First-principles data

- AlNi2Tb2 [Immm, No. 71]: r²SCAN formation energy -0.54 eV/atom
- As2Ca3Cd2Se2 [R-3m, No. 166]: r2SCAN+rVV10 formation energy -1.44 eV/atom
- In2Ga3AlAs6 [Pc]: r2SCAN+rVV10 formation energy -0.43 eV/atom
- FeB [Cmcm]: r²SCAN formation energy -0.27 eV/atom; vs measured: FeB (orthorhombic, Pnma): formation enthalpy -72.8 kJ/mol, or -0.377 eV/atom (298 K)
- BiMg2AlMo6O24 [Pc]: r²SCAN formation energy -2.18 eV/atom
- AlCaO6ScSi [P2_1/c, No. 14]: r²SCAN formation energy -3.45 eV/atom
- AgAuBeO4 [P4/nmm, No. 129]: r2SCAN+rVV10 formation energy -0.94 eV/atom
- B4Co3Ru3Y2 [P6/mmm, No. 191]: r²SCAN formation energy -0.41 eV/atom
- Na8O18Si7 [R-3m, No. 166]: r²SCAN formation energy -2.67 eV/atom
- Zr31RuO64 [P-42m]: r²SCAN formation energy -3.62 eV/atom
- Cu5Re2O10 [P-1]: r²SCAN formation energy -1.12 eV/atom
- LaNO3Rb2Th [Pbcm, No. 57]: r2SCAN+rVV10 formation energy -2.50 eV/atom
- germanium(II) sulfide [Cmcm, No. 63]: r2SCAN+rVV10 formation energy -0.27 eV/atom; vs measured: GeS (Pnma): formation enthalpy -69 kJ/mol, or -0.358 eV/atom (298 K)
- CsS3ScZn [Cmcm, No. 63]: r2SCAN+rVV10 formation energy -1.70 eV/atom
- Zn2Ge2AsP3 [C2]: r²SCAN formation energy -0.27 eV/atom
- pyrite-type rhodium(IV) oxide: r²SCAN formation energy -0.90 eV/atom; vs measured: RhO2 (P42/mnm): formation enthalpy -245 kJ/mol, or -0.846 eV per atom (extrapolated from measurements at 850 to 1,050 K, at 298 K, from a solid-state electrochemical cell's emf)